First-principles data

crystal; space group; case; functional; remark; calculated band gap [eV]; experimental value
tetragonal O2Ta; I41/a, no. 88; shear strain of +1.5% between the [110] and [001] directions; HSE06; -; 1.32; O2Ta (P42/mnm): band gap = 0.3 eV (film, spectroscopic ellipsometry)
TaNbAl6; P4/mmm; -; HSE06; -; 0.00; -
tetragonal Al4Co5; I4/mmm, no. 139; (001) biaxial strain, ε = -1.5%; r2SCAN; -; 0.00; -
tetragonal CsLi2RbTe2; P4mm, no. 99; -; HSE06; -; 2.99; -
trigonal C3GePb8; P3m1, no. 156; (0001) biaxial strain, ε = -1%; r2SCAN+rVV10; -; 0.00; -
V4Mo; R-3m; -; PBEsol; -; 0.00; -
cubic Cu3O4P; P-43m, no. 215; -; PBEsol; -; 0.00; -
Zr2TiWN4; C2/m; -1.5% biaxial strain in the (100) plane; PBEsol; -; 0.00; -
PbS; Cmcm; -; RS-DDH; -; 1.47; PbS (Fm-3m): band gap = 0.41 eV (direct)
rhombohedral CuK4RbSb2; R-3m, no. 166; -; M06-HF; -; 5.21; -
tetragonal O4VW; I41md, no. 109; +1.5% strain applied along the [100] axis; TASK; -; 0.00; -
monoclinic F4Sn; C2/c, no. 15; at 4 GPa; HISS; -; 6.78; -
S; Pm-3m; at 1.5 GPa; WC; -; 0.00; S (Fddd) at ambient pressure: band gap = 2.65 eV (298 K)
hexagonal HfN2Zr; P-6m2, no. 187; -; LDA; -; 0.00; -
rhombohedral Ag3SSe3Ta; R3m, no. 160; (11-20) biaxial strain, ε = +1%; HSE06; -; 2.45; -
trigonal Au2CoInPd; P3m1, no. 156; -1% strain applied along the [0001] axis; HISS; -; 0.00; -
orthorhombic Mo2Si4TaTi; Pmm2, no. 25; -; HSE06; -; 0.00; -
trigonal As3GaIn7N5; P3m1, no. 156; -; PBEsol; -; 0.00; -
rhombohedral Cl5CuNa4; R3m, no. 160; -; HSE06; -; 3.12; -
monoclinic SSe7TaW3; Cm, no. 8; -; r2SCAN+D3(BJ); -; 0.00; -
monoclinic Cu2Pd2Sn; C2/m, no. 12; (001) biaxial strain, ε = +3%; HSE06; -; 0.00; -
tetragonal BMg2N3Zn; I4/mmm, no. 139; -; HSE06; doubtful; 0.83; -
trigonal Mg4S7SeZn4; P3m1, no. 156; (10-10) biaxial strain, ε = +3%; HSE06; -; 2.71; -
tetragonal Mg4Sr3Y; P4/mmm, no. 123; -; HSE06; -; 0.00; -